rocksalt ScN, +1% uniaxial strain along [001] / PET-MAD-S 1.6 (machine-learned potential) (remark: without LO-TO splitting) / highest optical phonon frequency at Γ 371 cm⁻¹ [experiment: ScN (Fm-3m): highest zone-centre phonon 340.7 cm⁻¹ (film, spectroscopic ellipsometry)]
Co1 Pd1 (space group Pm-3m) / AM05 / net magnetization 1.11 μB/atom [experiment: Co1 Pd1 (alloy, Fm-3m): saturation moment per atom 1.165 μB (magnetic induction)]